At the LDA level, diamond (C) shows a shear modulus (VRH average) of 536.1 GPa, a VRH Young's modulus of 1162 GPa, a stiffness matrix element C11 of 1093 GPa, a stiffness matrix element C12 of 151.8 GPa, a stiffness matrix element C44 of 584.9 GPa and a polycrystalline Poisson's ratio ν (Hill average) of 0.084. In experiments on C (Fd-3m), the shear modulus is 535.7 GPa (diamond), the Young's modulus is 1141 GPa (diamond), the C11 is 1076 GPa (diamond, single crystal, 298 K, adiabatic), the C12 is 125.3 GPa (diamond, single crystal, GHz-ultrasonic interferometry), the C44 is 576 GPa (diamond, single crystal, 298 K, adiabatic) and the Poisson's ratio is 0.07 (diamond, 298 K). At the MACE-MPA-0 (machine-learned potential) level, Cd2Hg2SSe3 in Pm shows a shear modulus (VRH average) of 12.83 GPa, a VRH Young's modulus of 34.84 GPa, a polycrystalline Poisson's ratio ν (Hill average) of 0.358, a longitudinal wave velocity of the polycrystalline aggregate of 3.042 km/s, a polycrystalline shear wave velocity of 1.431 km/s and a Debye characteristic temperature from elastic data of 154.9 K. At the MACE-MPA-0 (machine-learned potential) level, BaSrBiSb$_{5}$ in P4/mmm shows a shear modulus (VRH average) of 9.59 GPa, a VRH Young's modulus of 26.80 GPa, a stiffness matrix element C11 of 54.93 GPa, a stiffness matrix element C12 of 38.45 GPa, a stiffness matrix element C13 of 38.35 GPa and a stiffness matrix element C33 of 52.61 GPa. According to PBE, Sc$_{2}$Ta$_{2}$GaAs in F222 has a shear modulus (VRH average) of 85.52 GPa and a VRH Young's modulus of 210.5 GPa. According to PET-MAD-S 1.6 (machine-learned potential), Pt$_{2}$SSe$_{2}$Te in Cm has a shear modulus (VRH average) of 23.13 GPa, a VRH Young's modulus of 57.92 GPa, a polycrystalline Poisson's ratio ν (Hill average) of 0.252, a longitudinal wave velocity of the polycrystalline aggregate of 2.840 km/s, a polycrystalline shear wave velocity of 1.635 km/s and a Debye characteristic temperature from elastic data of 191.1 K. According to PET-OMat-S (machine-learned potential), In$_{2}$Ga$_{4}$As$_{3}$N$_{3}$ in Cm has a shear modulus (VRH average) of 41.32 GPa, a VRH Young's modulus of 106.2 GPa, a highest zone-center phonon frequency of the computed cell of 542.9 1/cm, an InGa$_{2}$N$_{3}$–InGa$_{2}$As$_{3}$ mixing energy (Cmc21 endmembers as reference) of 184.8 meV/atom, a polycrystalline Poisson's ratio ν (Hill average) of 0.285 and a Vickers hardness (empirical model) of 6.239 GPa. At the PBE level, ZnCdIn$_{4}$O$_{8}$ in F-43m shows a shear modulus (VRH average) of 49.02 GPa, a VRH Young's modulus of 130.5 GPa, a highest zone-center phonon frequency of the computed cell of 591.9 1/cm, a ZnIn$_{2}$O$_{4}$–CdIn$_{2}$O$_{4}$ mixing energy (Fd-3m endmembers as reference) of 9.733 meV/atom, a polycrystalline Poisson's ratio ν (Hill average) of 0.332 and a longitudinal wave velocity of the polycrystalline aggregate of 5.459 km/s. According to SevenNet-l3i5 (machine-learned potential), YGaO$_{3}$ in R3c has a shear modulus (VRH average) of 61.47 GPa, a VRH Young's modulus of 159.3 GPa, a highest zone-center phonon frequency of the computed cell of 630.7 1/cm, an Y$_{2}$O$_{3}$–Ga$_{2}$O$_{3}$ mixing energy (R-3c endmembers as reference) of 11.06 meV/atom, a polycrystalline Poisson's ratio ν (Hill average) of 0.296 and a longitudinal wave velocity of the polycrystalline aggregate of 6.034 km/s. At the MACE-MPA-0 (machine-learned potential) level, Mg$_{2}$SiGeO$_{6}$ in Cm shows a shear modulus (VRH average) of 39.94 GPa, a VRH Young's modulus of 109.5 GPa, a highest zone-center phonon frequency of the computed cell of 888.0 1/cm, a MgGeO$_{3}$–MgSiO$_{3}$ mixing energy (C2/m endmembers as reference) of 7.262 meV/atom, a polycrystalline Poisson's ratio ν (Hill average) of 0.370 and a longitudinal wave velocity of the polycrystalline aggregate of 6.880 km/s. At the PET-OMat-S (machine-learned potential) level, Au$_{2}$As$_{2}$P in C2/m shows a shear modulus (VRH average) of 21.51 GPa, a VRH Young's modulus of 58.08 GPa, a highest zone-center phonon frequency of the computed cell of 383.0 1/cm, an Au$_{2}$P$_{3}$–Au$_{2}$As$_{3}$ mixing energy (C2/m endmembers as reference) of 56.96 meV/atom, a polycrystalline Poisson's ratio ν (Hill average) of 0.350 and a longitudinal wave velocity of the polycrystalline aggregate of 3.286 km/s. According to MACE-MPA-0+D3(BJ) (machine-learned potential), ScAl3O6 in R3 has a shear modulus (VRH average) of 116.8 GPa, a VRH Young's modulus of 295.9 GPa, a stiffness matrix element C11 of 406.2 GPa, a stiffness matrix element C12 of 165.6 GPa, a stiffness matrix element C13 of 114.0 GPa and a stiffness matrix element C33 of 330.1 GPa. According to SevenNet-0+D3(BJ) (machine-learned potential), BaSrSnTiO6 in F-43m has a shear modulus (VRH average) of 93.58 GPa, a VRH Young's modulus of 234.9 GPa, a highest zone-center phonon frequency of the computed cell of 783.1 1/cm, a polycrystalline Poisson's ratio ν (Hill average) of 0.255, a longitudinal wave velocity of the polycrystalline aggregate of 6.823 km/s and a polycrystalline shear wave velocity of 3.912 km/s. According to SevenNet-0+D3(BJ) (machine-learned potential), HfGeZrTiO8 in I-4 has a shear modulus (VRH average) of 54.52 GPa, a VRH Young's modulus of 150.6 GPa, a stiffness matrix element C11 of 353.1 GPa, a stiffness matrix element C12 of 176.7 GPa, a stiffness matrix element C13 of 133.2 GPa and a stiffness matrix element C33 of 317.7 GPa. According to PBE+D3(BJ), CeOS in P3m1 has a shear modulus (VRH average) of 23.35 GPa, a VRH Young's modulus of 62.24 GPa, a stiffness matrix element C11 of 154.3 GPa, a stiffness matrix element C12 of 59.54 GPa and a stiffness matrix element C13 of 36.83 GPa. At the r²SCAN level, YSc2AlN4 in P2/m shows a shear modulus (VRH average) of 136.6 GPa, a VRH Young's modulus of 334.1 GPa, a polycrystalline Poisson's ratio ν (Hill average) of 0.223, a longitudinal wave velocity of the polycrystalline aggregate of 9.052 km/s, a polycrystalline shear wave velocity of 5.402 km/s and a Debye characteristic temperature from elastic data of 786.0 K. At the PET-MAD-S 1.6+D3(BJ) (machine-learned potential) level, In$_{4}$Se$_{3}$S in Pmn2$_{1}$ shows a shear modulus (VRH average) of 15.33 GPa, a VRH Young's modulus of 39.19 GPa and a polycrystalline Poisson's ratio ν (Hill average) of 0.278.